DFT results

crystal  symmetry  system  functional  remark  result  measured
CaAg3  Pm-3m  -  PET-OMat-S (machine-learned potential)  -  transverse sound velocity vt of the polycrystalline aggregate 1.097 km s⁻¹; Debye temperature from elastic constants 133.7 K  -
Co1 Fe2 Ni1  Pmmm  (110) surface, 6.1 Å thick film  GGA-PBEsol  -  highest spin magnetic moment among all atomic sites 2.687 Bohr magnetons  -
cubic AlSb  -  (110) surface, 8.7 Å thick film  SCAN  -  valence band maximum below the vacuum level 5.1 eV  ionisation energy = 5.22 eV (single crystal, (110) face, 2e+17 carriers per cm³, 300 K, p-type, photoemission threshold)
Cd1 Ir1 La1  P-62m  -  TPSS  -  D(E) averaged from about 0.4 eV below to about 0.4 eV above EF 0.528 states/eV per atom  -
ordered In₀.₆Ga₀.₄As  Imm2  (100) surface, 8.4 Å thick film  PBE0  -  valence band maximum below the vacuum level 5.7 eV  -
Na3Bi  Fm-3m  neutral Na vacancy (next to 4 Bi and 4 Na), 32-atom cell, Bi-rich  r²SCAN  -  formation energy 0.1 eV  -
Ir2 Si2 Ta1 Zr1  Pmn2₁  (100) surface, 5.8 Å thick film  GGA-PBEsol  -  surface energy σ 2.9 J/m²  -
MgZnO2  C2/m  (010) surface, 7.5 Å film  vdW-DF-cx  -  EA 3.5 eV  -
SiO2  Pna21  -  MACE-MPA-0 (machine-learned potential)  -  average volume per atom 16 A^3/atom  SiO2 (P3121): volume = 12.58 Å³/atom (diffraction)
ilmenite-type ZnSnO3  R-3  -  HSE06@PBE  -  calculated Eg 3.0 eV  band gap = 3.7 eV (powder, optical absorption)
Al1 As1 In2 P2  P3m1  -  r²SCAN  -  a 4.117 angstrom; lattice constant c 10.12 angstrom  -
Au3 Mo1 Pt3 W1  I4mm  -  MACE-MPA-0 (machine-learned potential)  -  average volume per atom 17 A^3/atom  -
rhombohedral GeTe  -  -  SevenNet-l3i5 (machine-learned potential)  -  average volume per atom 28 A^3/atom  GeTe (Fm-3m): volume = 27.27 Å³/atom (diffraction)
rock-salt YS  Fm-3m  (001) surface, 11.1 Å film  r²SCAN+rVV10  -  electron work function 2.4 eV  -
ordered W₀.₅Mo₀.₅S₀.₅Te₁.₅  C2/m  atomically thin sheet, number of layers: 1  GGA-PBE  doubtful  valence band maximum below the vacuum level 4.6 eV  -
diamond-cubic Ge  Fd-3m  (111) surface, 16.4 Å layer with hydrogen surface passivation  GGA-PBE  -  calculated Eg^dir 0.426 eV  -